Hf2As3S in P4mm
functional: GGA-PBEsol
near-Fermi-level density of states (DOS, window half-width ≈ 0.2 eV): 0.189 states/eV per atom
VRH shear modulus G: 63.47 GPa
modulus of elasticity (Hill average): 163.4 GPa
c11: 188.8 GPa
c12: 115.6 GPa
c13: 72.98 GPa

cubic perovskite BaMoO3 in Pm-3m, -3% uniaxial strain along [111]
functional: HSE06
near-Fermi-level density of states (DOS, window half-width ≈ 0.2 eV): 0.315 states/eV per atom
energy difference ΔE with respect to the unstrained lattice: 8.506 meV per atom
tension-positive uniaxial stress: -7.030 GPa

tetragonal MnFeZn4 in P4/mmm, no. 123
functional: r²SCAN
near-Fermi-level density of states (DOS, window half-width ≈ 0.2 eV): 0.451 states/eV per atom
spin polarization P close to the Fermi level: -45.55 %
highest spin moment of any atom: 3.892 μ_B

tetragonal IrRh2Al3 in P4/mmm, no. 123
functional: HSE06
near-Fermi-level density of states (DOS, window half-width ≈ 0.2 eV): 0.155 states/eV per atom
VRH shear modulus G: 126.1 GPa
modulus of elasticity (Hill average): 320.1 GPa
c11: 404.6 GPa
c12: 143.2 GPa
c13: 147.2 GPa

rhombohedral Ti2Zn2C in R-3m, no. 166
functional: LAK
near-Fermi-level density of states (DOS, window half-width ≈ 0.2 eV): 0.361 states/eV per atom

tetragonal TaGa2Al in I4/mmm, no. 139
functional: GGA-PBEsol
near-Fermi-level density of states (DOS, window half-width ≈ 0.2 eV): 0.189 states/eV per atom
⟨vF⟩: 3.409 10⁵ m/s
VRH shear modulus G: 96.66 GPa
modulus of elasticity (Hill average): 235.3 GPa
c11: 256.8 GPa
c12: 93.78 GPa

rhombohedral YCo2Zn in R3m, no. 160
functional: HISS
remark: doubtful: it relaxed to a cell whose proportions differ from the given one's by over 8%
near-Fermi-level density of states (DOS, window half-width ≈ 0.2 eV): 0.355 states/eV per atom
spin polarization P close to the Fermi level: 17.16 %
highest spin moment of any atom: 2.010 μ_B

orthorhombic Pd5Hg in Cmmm, no. 65, at the lattice parameters of Pd5Zn
functional: HSE06
near-Fermi-level density of states (DOS, window half-width ≈ 0.2 eV): 0.633 states/eV per atom

triclinic Ba3SrN4Br2 in P1, no. 1
functional: r2SCAN-L
near-Fermi-level density of states (DOS, window half-width ≈ 0.2 eV): 0.487 states/eV per atom

tetragonal VIr2Zn in P4/mmm, no. 123
functional: PBEsol+SOC
near-Fermi-level density of states (DOS, window half-width ≈ 0.2 eV): 0.801 states/eV per atom

tetragonal ordered Si0.75Sn0.25 in I4/mmm, no. 139
functional: HSE06
near-Fermi-level density of states (DOS, window half-width ≈ 0.2 eV): 0.434 states/eV per atom
⟨vF⟩: 14.67 10⁵ m/s

cubic ordered PdIn0.5Ga0.5 in Fm-3m, no. 225, at the lattice parameters of Pd2InAl
functional: GGA-PBEsol
near-Fermi-level density of states (DOS, window half-width ≈ 0.2 eV): 0.371 states/eV per atom
⟨vF⟩: 8.891 10⁵ m/s
isotropically averaged Drude plasma energy: 7.317 eV
direction-averaged resistivity scaling figure of merit (ρ0λ): 8.725 10⁻¹⁶ Ω m²

rhombohedral Ti4C3 in R3m, no. 160
functional: GGA-PBEsol
near-Fermi-level density of states (DOS, window half-width ≈ 0.2 eV): 0.522 states/eV per atom

tetragonal Nb4N5 in I4/m, no. 87, -0.75% uniaxial strain parallel to [100]
functional: v2-sregTM
near-Fermi-level density of states (DOS, window half-width ≈ 0.2 eV): 0.210 states/eV per atom

Au2AgZn4 in R-3m, on the lattice of Au2CuZn4
functional: rev-vdW-DF2
near-Fermi-level density of states (DOS, window half-width ≈ 0.2 eV): 0.261 states/eV per atom

tetragonal Mo2PtRh in I4/mmm, no. 139
functional: r2SCAN+rVV10
near-Fermi-level density of states (DOS, window half-width ≈ 0.2 eV): 0.667 states/eV per atom
⟨vF⟩: 5.252 10⁵ m/s

tetragonal SrMgPd2Ga in I-4m2, no. 119
functional: r2SCAN+rVV10
near-Fermi-level density of states (DOS, window half-width ≈ 0.2 eV): 0.437 states/eV per atom

Nb3CrC4 in Pm-3m, -1% biaxial strain in the (001) plane
functional: LAK
near-Fermi-level density of states (DOS, window half-width ≈ 0.2 eV): 0.283 states/eV per atom
spin polarization P close to the Fermi level: -0.07 %
highest spin moment of any atom: 2.488 μ_B

SrPdSn2Si in I4mm
functional: r²SCAN
near-Fermi-level density of states (DOS, window half-width ≈ 0.2 eV): 0.297 states/eV per atom

rhombohedral Pt3Au2 in R-3m, no. 166, strained +3% in shear between [11-20] and [0001]
functional: HSE06
near-Fermi-level density of states (DOS, window half-width ≈ 0.2 eV): 0.698 states/eV per atom
energy difference ΔE with respect to the unstrained lattice: 1.101 meV per atom
shearing stress: 0.754 GPa

tetragonal Ti3MoAl2 in P4/mmm, no. 123, at the lattice parameters of Ti3MoGa2
functional: BLYP+SOC
near-Fermi-level density of states (DOS, window half-width ≈ 0.2 eV): 0.665 states/eV per atom

rhombohedral Ti3Te5Se in R3, no. 146
functional: vdW-DF-cx
near-Fermi-level density of states (DOS, window half-width ≈ 0.2 eV): 0.475 states/eV per atom

hexagonal MoV2B6 in P6/mmm, no. 191
functional: LDA
near-Fermi-level density of states (DOS, window half-width ≈ 0.2 eV): 0.424 states/eV per atom

orthorhombic Sr2AuZn in Amm2, no. 38
functional: r²SCAN
near-Fermi-level density of states (DOS, window half-width ≈ 0.2 eV): 0.635 states/eV per atom
⟨vF⟩: 4.280 10⁵ m/s
isotropically averaged Drude plasma energy: 3.789 eV
direction-averaged resistivity scaling figure of merit (ρ0λ): 20.10 10⁻¹⁶ Ω m²

tetragonal Ti4Ga3Hg in I4/mmm, no. 139, at the lattice parameters of Ti4Cu3Hg
functional: BEEF-vdW
near-Fermi-level density of states (DOS, window half-width ≈ 0.2 eV): 0.771 states/eV per atom

rhombohedral Ge2MnSe4 in R-3m, no. 166, P = 3 GPa
functional: r2SCAN+rVV10
near-Fermi-level density of states (DOS, window half-width ≈ 0.2 eV): 0.380 states/eV per atom
spin polarization P close to the Fermi level: 48.95 %
highest spin moment of any atom: 3.916 μ_B

tetragonal AuCu3Hg4 in P4/mmm, no. 123
functional: r²SCAN
near-Fermi-level density of states (DOS, window half-width ≈ 0.2 eV): 0.275 states/eV per atom

orthorhombic PdAgO2 in Pmmm, no. 47
functional: BEEF-vdW
near-Fermi-level density of states (DOS, window half-width ≈ 0.2 eV): 0.487 states/eV per atom
⟨vF⟩: 2.998 10⁵ m/s

orthorhombic Hf2TaNbGe2 in Immm, no. 71
functional: HSE06
near-Fermi-level density of states (DOS, window half-width ≈ 0.2 eV): 0.325 states/eV per atom
VRH shear modulus G: 76.85 GPa
modulus of elasticity (Hill average): 199.7 GPa
VRH Poisson's ratio: 0.299
speed of sound (longitudinal, polycrystalline): 4.772 km/s
polycrystalline transverse sound velocity: 2.554 km/s

platinum (Pt), +3% uniaxial strain parallel to [111]
functional: HSE06
near-Fermi-level density of states (DOS, window half-width ≈ 0.2 eV): 1.281 states/eV per atom
⟨vF⟩: 5.453 10⁵ m/s

Fe3Ge in Fm-3m
functional: r2SCAN+SOC
near-Fermi-level density of states (DOS, window half-width ≈ 0.2 eV): 0.816 states/eV per atom
highest spin moment of any atom: 2.670 μ_B
largest orbital moment magnitude on any atom: 0.073 μ_B
measured: Fe3Ge (Pm-3m): ordered moment = 2.2 μB (for Fe, by magnetisation measurements)

orthorhombic TaWMo2As4 in Pmm2, no. 25, at the lattice parameters of TaWMo2P4
functional: GGA-PBEsol
near-Fermi-level density of states (DOS, window half-width ≈ 0.2 eV): 0.440 states/eV per atom